Simulation summary

HSE06 predicts that Ge2C (space group I-4m2) (remark: doubtful) has a theoretical lowest direct bandgap of 0.439 eV.
M06-SX gives Ga2Al3N5 (space group Imm2) (at 20 GPa) a theoretical lowest direct bandgap of 5.011 eV. Experimentally, Ga2Al3N5 (alloy, P63mc) has a band gap of 5.0 eV (film, 10 K, band-edge photoluminescence peak).
GW (G0W0 from r2SCAN) gives hafnium(IV) oxide (HfO2) (space group Pca21, #29) a theoretical lowest direct bandgap of 6.489 eV. In experiments on HfO2 (monoclinic, P21/c), the smallest direct gap is 5.61 eV (powder, 300 K, diffuse reflectance).
HSE06 predicts that Cu3Sc3SiSe8 (space group P-4, #81) (-1.2% isotropic strain within the (001) plane) has a theoretical lowest direct bandgap of 2.562 eV, a ΔE vs. the undeformed cell of 0.666 meV/atom and an average in-plane normal stress (+ tensile, − compressive) of -0.350 GPa.
LDA predicts that hexagonal boron nitride has a theoretical lowest direct bandgap of 4.414 eV. Experiment gives BN (hexagonal (h-BN), P63/mmc) a smallest direct gap of 6.4 eV (film, 300 K, photocurrent spectroscopy).
DD-r2SCANH predicts that Na2Li4AsSb (space group Pmm2) has a theoretical lowest direct bandgap of 1.409 eV.
GW (G0W0 from PBEsol) gives Na2SrAsF (space group P4/mmm, #123) a theoretical lowest direct bandgap of 1.503 eV.
HLE17 gives AgCuCdGeS4 (space group I-4, #82) (lattice parameters set to AgCuCdSiS4 values) a theoretical lowest direct bandgap of 1.269 eV.
mBEEF predicts that In3GaS4 (space group Cmcm) has a theoretical lowest direct bandgap of 1.394 eV.
HSE06 gives ordered YAl0.5In0.5O3 (space group Cm, #8) (-3% isotropic strain within the (100) plane) a theoretical lowest direct bandgap of 4.621 eV, a ΔE vs. the undeformed cell of 21.43 meV/atom and an average in-plane normal stress (+ tensile, − compressive) of -9.238 GPa.
SCAN+rVV10 predicts that SiSeH2 (space group Cm, #8) (remark: doubtful: it relaxed to a cell whose proportions differ from the given one's by over 8%) has a theoretical lowest direct bandgap of 2.553 eV.
GGA-PBEsol predicts that magnesium telluride (MgTe) (space group F-43m, #216) (-3% biaxial (111) strain at constant perpendicular cell length) has a theoretical lowest direct bandgap of 2.527 eV. As measured, unstrained MgTe (F-43m) has a band gap of 3.5 eV (quoted in the Experimental column of Table 1).
SOGGA11 predicts that Na3IF2 (space group P-3m1, #164) has a theoretical lowest direct bandgap of 2.776 eV.
HSE06 gives ordered Cd0.25Zn0.75Se (space group Pm, #6) (lattice parameters set to MgZn3Se4 values) a theoretical lowest direct bandgap of 2.169 eV. When Cd0.25Zn0.75Se (alloy, F-43m) is measured, the band gap is 2.46 eV (film, 15 K, photoluminescence).
r2SCAN0 predicts that ordered Cd0.8Zn0.2Se0.2Te0.8 (space group I-4m2, #119) (-1.5% isotropic strain within the (001) plane) has a theoretical lowest direct bandgap of 2.359 eV.
HSE06 predicts that chalcopyrite silver aluminium diselenide (space group I-42d, #122) has a theoretical lowest direct bandgap of 2.329 eV. Measurements on it find a band gap of 2.55 eV (chalcopyrite).
revM11 gives Na2HgSiSSe3 (space group Cm, #8) a theoretical lowest direct bandgap of 6.671 eV.
r2SCANh+SOC predicts that KAg2YCl6 (potassium silver yttrium chloride) (space group R-3, #148) has a theoretical lowest direct bandgap of 4.603 eV.
HSE06 gives ScPOTeSe2 (space group P1) (on the lattice of AlPOTeSe2) a theoretical lowest direct bandgap of 1.815 eV.
evGW@r2SCAN predicts that ordered In0.5Ga0.5N (space group P3m1, #156) ([0001] axis strained uniaxially by -1%) has a theoretical lowest direct bandgap of 1.468 eV. Measurements on In0.5Ga0.5N (alloy, wurtzite, P63mc) find a band gap of 1.75 eV (film, 295 K, optical absorption).
M06-HF predicts that Zr2N2O (space group I4/mmm, #139) has a theoretical lowest direct bandgap of 8.718 eV.
DD-PBE0 gives InAlBP3 (space group Cm, #8) ([010] axis strained uniaxially by -1.2%) a theoretical lowest direct bandgap of 1.146 eV.
HISS gives ordered PbSe0.5Te0.5 (space group Pmm2, #25) ([010] axis strained uniaxially by +1.6%) a theoretical lowest direct bandgap of 0.912 eV, a ΔE vs. the undeformed cell of 2.749 meV/atom and a tension-positive uniaxial stress of 1.656 GPa. Experimentally, unstrained PbSe0.5Te0.5 (alloy, Fm-3m) has a band gap of 0.3 eV (300 K, optical gap).
TASK predicts that SnSi9 (space group R3m) has a theoretical lowest direct bandgap of 1.177 eV.
HSE06 predicts that InGa5Sb6 (indium gallium antimonide) (space group P3m1, #156) has a theoretical lowest direct bandgap of 0.396 eV.
revTPSS gives MgSe (space group R3m) a theoretical lowest direct bandgap of 2.888 eV. In experiments on MgSe (zinc blende, F-43m), the band gap is 4.05 eV (300 K).
OFR2 gives B3As2Sb (space group I-4m2, #119) (-2% isotropic strain within the (001) plane) a theoretical lowest direct bandgap of 1.029 eV.
DSH gives InAlPAs (space group R3m) (-0.5% biaxial strain in the (0001) plane) a theoretical lowest direct bandgap of 2.156 eV.
HSE06 gives ordered Mg0.75Cd0.25S (space group P-4m2, #115) a theoretical lowest direct bandgap of 3.648 eV.
HSE06 gives Sc2Hf2O5Se2 (space group I4/mmm, #139) a theoretical lowest direct bandgap of 2.314 eV.
RS-DDH gives ThOHBr (space group R-3m, #166) (lattice parameters set to ThOHCl values) a theoretical lowest direct bandgap of 5.337 eV.
LDA gives wurtzite ZnSe (space group P63mc) (+1% biaxial strain in the (11-20) plane) a theoretical lowest direct bandgap of 1.280 eV. In experiments on unstrained ZnSe (wurtzite, P63mc), the band gap is 2.8 eV (0 K, direct).